How well do first-principles methods describe PbO2 (P42/mnm)?

### Volume
| source | value | notes |
|---|---|---|
| PW91 | 16.21 Å³/atom | calculated |
| DFT-PBEsol | 15.65 Å³/atom | calculated |
| CHGNet 0.3.0 (machine-learned potential) | 16.75 Å³/atom | calculated |
| expt. | 13.88 Å³/atom | diffraction |
| expt. | 13.88 Å³/atom | diffraction |
| expt. | 13.87 Å³/atom | diffraction |

### Lattice constant c
| source | value | notes |
|---|---|---|
| DFT-PBEsol | 4.897 Å | calculated |
| expt. | 3.379 Å | rutile |
| expt. | 3.36 Å | rutile type |

### Lattice constant a
| source | value | notes |
|---|---|---|
| DFT-PBEsol | 4.379 Å | calculated |
| expt. | 4.956 Å | plattnerite (tetragonal, C4) |
| expt. | 4.96 Å | C4 (rutile) type |
| expt. | 4.946 Å | rutile |